Calculations on MnV2TeO7 [P-1] with r2SCAN+U yield a maximum atomic magnetic moment μ_max of 4.11 Bohr magnetons, a spontaneous magnetization of 0.56 T and an energy gain of the FM state over the most stable alternative spin configuration of 2 meV per magnetic atom.

With r2SCAN, we obtain for Al5Cu6 [Cm] an average volume per atom of 13.1 Å³ per atom.

With r2SCAN+U, we obtain for CrRbF5 [Pmc21] a density ρ of 3.59 g cm⁻³ and a signed distance to the hull of all other phases (positive above) of -25 meV/atom.

Calculations on wurtzite-derived Mg2PN3 with the RPA on the volume (on r2SCAN's orbitals) yield a RPA equilibrium volume of 10.79 Å³ per atom. As measured, it has a volume of 10.87 Å³/atom (diffraction).